Simulation summary

Q: What does GGA-PBEsol give for RbAgHgTe2 (No. 119) (remark: doubtful: the gap is so narrow that the bands may be crossed or inverted)?
A: The theoretical minimum direct band gap is 0.200 eV.

In the lab, unstrained SnGa4S7 (Pc) shows a band gap of 3.1 eV.
Q: What does HSE06 give for SnGa4S7 (No. 7) ((001)-plane biaxial strain: -1%)?
A: The theoretical minimum direct band gap is 3.657 eV.

Q: What does N12-SX give for C8H8O2Te2 (No. 2)?
A: The theoretical minimum direct band gap is 1.258 eV.

Measurements on Sb2O3 (Pccn) find an optical gap of 3.32 eV (taking the transition as direct, at an unstated temperature, by diffuse reflectance, on a powder).
Task: estimate the BEEF-vdW result for Sb2O3 (P21/m) (at 4 GPa).
Answer: theoretical minimum direct band gap 2.733 eV